Compound  Space group  Case  Functional  Remark  Result  experimental value
TiNiSi$_{4}$  R$\bar{3}$m, #166  (11$\bar{2}$0)-oriented surface, 5.5 Å film  GGA-PBEsol  -  average DOS within approximately ±0.2 eV of the Fermi level 0.591 states/eV per atom  -
AgPb  Pm$\bar{3}$m, #221  -  revPBE  -  average DOS within approximately ±0.2 eV of the Fermi level 0.354 states/eV per atom; mean Fermi speed 11.39 10⁵ m/s  -
rutile iridium oxide  -  (001)-oriented surface, 7.9 Å film  DFT-LDA  -  average DOS within approximately ±0.2 eV of the Fermi level 0.861 states/eV per atom  -
NbIrSi  Pnma, #62  (100)-oriented surface, 9.6 Å film  PW91  -  average DOS within approximately ±0.2 eV of the Fermi level 0.499 states/eV per atom  -
hcp zinc  -  (0001)-oriented surface, 4.9 Å film  MS2  -  average DOS within approximately ±0.2 eV of the Fermi level 0.278 states/eV per atom  -
SrPtGe3  I4mm  -  GGA-PBEsol  -  average DOS within approximately ±0.2 eV of the Fermi level 0.325 states/eV per atom  -
CaSiTe3  R3m  sheet, 1 layer  rev-vdW-DF2  -  average DOS within approximately ±0.2 eV of the Fermi level 0.666 states/eV per atom  -
nickel  -  (110)-oriented surface, 3.7 Å film  DFT-LDA  -  average DOS within approximately ±0.2 eV of the Fermi level 2.084 states/eV per atom; spin polarization around the Fermi energy -83.26 %; largest atomic spin magnetic moment 0.797 μ_B  -
titanium monoboride  Pnma, #62  -  GGA-PBE  -  average DOS within approximately ±0.2 eV of the Fermi level 0.489 states/eV per atom  -
B20 manganese monosilicide  -  (001)-oriented surface, 6.8 Å film  GGA-PBEsol  -  average DOS within approximately ±0.2 eV of the Fermi level 0.619 states/eV per atom; spin polarization around the Fermi energy -33.68 %; largest atomic spin magnetic moment 2.768 μ_B  -
NbWS$_{4}$  Pm, #6  nanosheet, 4 layers  DFT-LDA  -  average DOS within approximately ±0.2 eV of the Fermi level 0.480 states/eV per atom  -
cobalt aluminide  R$\bar{3}$m, #166  (10$\bar{1}$0)-oriented surface, 6.2 Å film  GGA-PBEsol  -  average DOS within approximately ±0.2 eV of the Fermi level 0.987 states/eV per atom; spin polarization around the Fermi energy -31.26 %; largest atomic spin magnetic moment 1.026 μ_B  -
PdAg3  I4/mmm  (100) surface, 4.1 Å film  revPBE  doubtful  average DOS within approximately ±0.2 eV of the Fermi level 0.436 states/eV per atom  -
indium  I4/mmm, #139  -  DFT-LDA  -  average DOS within approximately ±0.2 eV of the Fermi level 0.463 states/eV per atom; mean Fermi speed 14.09 10⁵ m/s  -
FeB-type HfSi  Pnma  -  LDA (VWN)  -  average DOS within approximately ±0.2 eV of the Fermi level 0.234 states/eV per atom  -
SnSTe  P3m1  sheet, 2 layers  r²SCAN  -  average DOS within approximately ±0.2 eV of the Fermi level 0.254 states/eV per atom  -
La$_{2}$Pd$_{4}$CdPb  P$\bar{3}$m1, #164  -  GGA-PBE  -  average DOS within approximately ±0.2 eV of the Fermi level 0.586 states/eV per atom  -
BaPtGe  P2$_{1}$3, #198  (001)-oriented surface, 13.7 Å film  SCAN  -  average DOS within approximately ±0.2 eV of the Fermi level 0.405 states/eV per atom  -
CoAgSn2  Pmn21  (100) surface, 5.8 Å film  r²SCAN  -  average DOS within approximately ±0.2 eV of the Fermi level 0.762 states/eV per atom  -
Ti$_{4}$VN$_{5}$  Immm, #71  (001)-oriented surface, 7.4 Å film  DFT-LDA  -  average DOS within approximately ±0.2 eV of the Fermi level 0.716 states/eV per atom  -
TaNbAsP  Imm2, #44  -  GGA-PBE  -  average DOS within approximately ±0.2 eV of the Fermi level 0.171 states/eV per atom  -
MnFe$_{2}$Ni$_{3}$  P2/m, #10  (001)-oriented surface, 12.2 Å film  GGA-PBEsol  -  average DOS within approximately ±0.2 eV of the Fermi level 0.954 states/eV per atom; spin polarization around the Fermi energy -16.22 %; largest atomic spin magnetic moment 2.858 μ_B  -
NbMo  Cmmm, #65  -  optB88-vdW  -  average DOS within approximately ±0.2 eV of the Fermi level 0.624 states/eV per atom; mean Fermi speed 7.619 10⁵ m/s  -
niobium  -  (111)-oriented surface, 6.6 Å film  r²SCAN  -  average DOS within approximately ±0.2 eV of the Fermi level 0.933 states/eV per atom  -
CuRu$_{3}$  Pm$\bar{3}$m, #221  (111)-oriented surface, 4.3 Å film  GGA-PBE  -  average DOS within approximately ±0.2 eV of the Fermi level 1.272 states/eV per atom; spin polarization around the Fermi energy 27.52 %; largest atomic spin magnetic moment 0.362 μ_B  -
TiNbCN  C2/m, #12  -  GGA-PBEsol  -  average DOS within approximately ±0.2 eV of the Fermi level 0.353 states/eV per atom; G$_{VRH}$ 195.4 GPa; aggregate Young's modulus Y (VRH) 481.9 GPa; Voigt-Reuss-Hill Poisson ratio ν$_{VRH}$ 0.233; longitudinal sound velocity v$_{l}$ (polycrystalline) 9.107 km/s; polycrystalline transverse sound velocity 5.370 km/s  TiNbCN (alloy, Fm-3m): Young's modulus = 460 GPa (sound velocity), Poisson's ratio = 0.22 (sound velocity)
titanium digermanide  -  (010) surface slab, about 11 Å thick  r²SCAN  -  average DOS within approximately ±0.2 eV of the Fermi level 0.488 states/eV per atom  -
MnVO$_{4}$  Cmmm, #65  (100)-oriented surface, 12.7 Å film  GGA-PBE  -  average DOS within approximately ±0.2 eV of the Fermi level 0.327 states/eV per atom; spin polarization around the Fermi energy 77.04 %; largest atomic spin magnetic moment 2.691 μ_B  -
Li$_{2}$Pt  P6/mmm, #191  (11$\bar{2}$0)-oriented surface, 10.4 Å film  PBE+SOC  -  average DOS within approximately ±0.2 eV of the Fermi level 0.311 states/eV per atom  -
VCo$_{2}$NiSi$_{2}$  Pmn2$_{1}$, #31  (100)-oriented surface, 3.6 Å film  rVV10  -  average DOS within approximately ±0.2 eV of the Fermi level 0.883 states/eV per atom  -
TaNbN  P4/nmm  (100) surface, 4.7 Å film  GGA-PBE  -  average DOS within approximately ±0.2 eV of the Fermi level 0.802 states/eV per atom  -
zirconium nitride  P6$_{3}$/mmc, #194  -  r²SCAN  -  average DOS within approximately ±0.2 eV of the Fermi level 0.253 states/eV per atom  -